Measurements on MgO (Fm-3m) find a shear modulus of 128 GPa (recommended reference value G0, fully dense), a Young's modulus of 332 GPa (Kodak Irtran 5), a C11 of 294 GPa (periclase, single crystal, 298 K), a C12 of 95.36 GPa and a C44 of 155 GPa (cubic, single crystal, 298 K). At the r2SCAN+D3(BJ) level, cubic MgO (Fm-3m, No. 225) shows a shear modulus (VRH average) of 144.2 GPa, a Hill-averaged Young's modulus of 339.9 GPa, an elastic constant C11 of 338.8 GPa, an elastic constant C12 of 95.05 GPa and an elastic constant C44 of 161.3 GPa.

At the DFT-PBEsol level, tetragonal WFeCo3Cu3 (P-4m2, No. 115) shows a cell volume per atom of 11.3 Å^3/atom.

According to DFT-PBE, tetragonal Cr2Fe2C (P4/mmm, No. 123) (remark: doubtful) has a cell volume per atom of 10.4 Å^3/atom.

According to DFT-PBEsol, trigonal InGaAlSb3 (P3m1, No. 156) (remark: without LO-TO splitting) has a maximum zone-center phonon frequency (no LO-TO splitting) of 311 cm^-1.

At the DFT-r2SCAN level, trigonal Cd3P2 (P-3m1, No. 164) shows a DOS near EF (about ±0.2 eV) of 0.113 states/eV per atom.

At the PET-OMAD-S+D3(BJ) (machine-learned potential) level, AlGa3B4N4P4 (P-6m2) shows an elastic constant C44 of 13.66 GPa.

At the DFT-PBE level, β-Sn3N4 (uniaxial [0001] strain of +2%) shows an energy difference ΔE with respect to the unstrained lattice of 4.391 meV per atom and a uniaxial stress σ (positive in tension) of 3.956 GPa.

According to DFT-r2SCAN, tetragonal Fe5Co2MnNi2 (P4/mmm, No. 123) has a DOS near EF (about ±0.2 eV) of 0.791 states/eV per atom, a spin polarization around the Fermi energy of -65.60 % and a maximum spin magnetic moment on a single atom of 3.208 μ_B.

As measured, Te (P3121) has a band gap of 0.33 eV (hexagonal). According to GW (G0W0@PBE), trigonal Te (P3121, No. 152) has a theoretical band gap Eg of 0.45 eV.

At the PET-MAD-S 1.6+D3(BJ) (machine-learned potential) level, W3MoSe4Te3S (Pm) (+3.38% shear strain between [100] and [010]) shows an energy difference ΔE with respect to the unstrained lattice of 5.244 meV per atom and a shear component of the stress tensor of 2.200 GPa.

At the revTPSS level, a two-dimensional crystal of CdCl2 (in-plane uniaxial ε = +3%, ⊥ shortest lattice translation) (remark: without LO-TO splitting) shows a maximum zone-center phonon frequency (no LO-TO splitting) of 228 cm^-1.

At the DFT-r2SCAN level, hexagonal ScRu2 (P63/mmc, No. 194) shows a DOS near EF (about ±0.4 eV) of 0.965 states/eV per atom.

At the DFT (LDA) level, tetragonal Sr2HfRuO6 (I4/m, No. 87) shows a total magnetic moment per atom of 0.20 Bohr magnetons per atom.

In the lab, MgTe (P63mc) shows a volume of 33.00 Å³/atom (diffraction). At the DFT-PBEsol level, zinc-blende MgTe (remark: doubtful) shows a cell volume per atom of 33.4 Å^3/atom.

At the DFT (LDA) level, trigonal Pb4C3Ge (P3m1, No. 156) (remark: doubtful: it includes the strain energy of another functional's geometry) shows a formation enthalpy of 1.30 eV/atom.

At the DFT (LDA) level, rhombohedral Li2PtPdZn4 (R-3m, No. 166) (-3% uniaxial deformation along [11-20], cell otherwise fixed) shows an average nearest-neighbor distance of 2.515 Å, a shortest Pd–neighbor distance in the first coordination shell of 2.529 Å and a first-shell Pd bond distance (max.) of 2.560 Å.

According to PBE+D3(BJ), In9Ga3Se6TeS5 (P31m) (-2% biaxial strain in the (0001) plane) has a unit-cell edge length a of 6.647 Å, a length of lattice vector c of 16.84 Å, a density ρ of 5.166 g/cm³, an average nearest-neighbor distance of 2.550 Å, a shortest Te–neighbor distance in the first coordination shell of 2.794 Å and a first-shell Te bond distance (max.) of 2.794 Å.

At the DFT-PBE level, tetragonal TiSiC2 (P-4m2, No. 115) shows a hole conductivity effective mass (directional harmonic mean) of 1.233 m0, a shear modulus (VRH average) of 61.83 GPa, a Hill-averaged Young's modulus of 166.4 GPa, an elastic constant C11 of 345.1 GPa and an elastic constant C12 of 61.48 GPa.

According to DFT-PBEsol, hexagonal Cs2YAsSe (P-6m2, No. 187) (uniaxial [11-20] strain of +2.4%) has an energy difference ΔE with respect to the unstrained lattice of 0.271 meV per atom and a uniaxial stress σ (positive in tension) of 0.078 GPa.

At the SevenNet-l3i5 (machine-learned potential) level, orthorhombic Cs2TaNbO6 (Pmm2, No. 25) shows a formation enthalpy of -2.48 eV/atom.

In the lab, HfSiO4 (zircon type (hafnon), I41/amd) at ambient pressure shows a density of 6.95 g/cm³ (synthetic). At the DFT-PBEsol level, cubic HfSiO4 (F-43m, No. 216) (at a pressure of 1.5 GPa) shows a density ρ of 3.325 g/cm³.

According to DFT-r2SCAN, L12 ScAl3 (Pm-3m, No. 221) ((001) biaxial strain, ε = +1.5%) has a cell volume per atom of 17.4 Å^3/atom.

At the DFT-PBEsol level, MoSiC2 (P63mc) (+1% biaxial strain in the (10-10) plane) shows a DOS near EF (about ±0.2 eV) of 0.361 states/eV per atom, an energy difference ΔE with respect to the unstrained lattice of 3.135 meV per atom and an average in-plane stress (σxx + σyy)/2 (tensile > 0) of 4.367 GPa.

At the DFT-PBE level, V2HfCN2 (P3m1) shows a theoretical band gap Eg of 0.00 eV.

In experiments on Ba3In2O6 (I4/mmm), the volume is 17.33 Å³/atom (diffraction). According to DFT-PBEsol, Ba3In2O6 (I4/mmm) has a cell volume per atom of 17.2 Å^3/atom.

According to optB88-vdW, hexagonal B2NP (P-6m2, No. 187) has a hole conductivity effective mass (directional harmonic mean) of 0.132 m0, a shear modulus (VRH average) of 43.02 GPa, a Hill-averaged Young's modulus of 111.3 GPa, an elastic constant C11 of 425.2 GPa and an elastic constant C12 of 221.9 GPa.

At the DFT-PBEsol level, Ge5SiN8 (R-3m) shows a cell volume per atom of 9.7 Å^3/atom.

At the SCAN level, TaVW2 (Pmmm) shows a DOS near EF (about ±0.2 eV) of 0.864 states/eV per atom and an average electron speed at the Fermi level of 5.167 10⁵ m/s.

At the DFT (LDA) level, LaGeSi (I-4m2) shows a cell volume per atom of 21.6 Å^3/atom.

According to DFT-PBEsol, tetragonal ordered Hf0.75Zr0.25O2 (P-4m2, No. 115) ((100) biaxial strain, ε = +2%) has an energy difference ΔE with respect to the unstrained lattice of 7.308 meV per atom and an average in-plane stress (σxx + σyy)/2 (tensile > 0) of 5.344 GPa.

According to MACE-MPA-0 (machine-learned potential), orthorhombic Fe2HfSi2 (Pbcm, No. 57) ((100) biaxial strain, ε = -3%) has a cell volume per atom of 12.2 Å^3/atom.

At the rigid-ion Morse (force field) level, tetragonal Sr2ZrSnO6 (P4/mmm, No. 123) (at a pressure of 2.5 GPa) shows a cell volume per atom of 13.7 Å^3/atom.